Compound, Space group, System, Method, Result, lab value
simple cubic Bi, Pm-3m, -, LDA, volume 32.5 Å^3/atom, "Bi (R-3m): volume = 34.99 Å³/atom (4 K, diffraction)"
Ba2MnMoO6, Fm-3m, +3% biaxial strain in the (001) plane, GGA-PBEsol, max. atomic spin moment ms 3.834 μ_B; average in-plane stress (σxx + σyy)/2 (tensile > 0) 3.157 GPa, "Ba2MnMoO6 (Fm-3m): ordered moment = 3.87 μB (for Mn, in a non-collinear model, at 1.5 K, by neutron diffraction, on a powder)"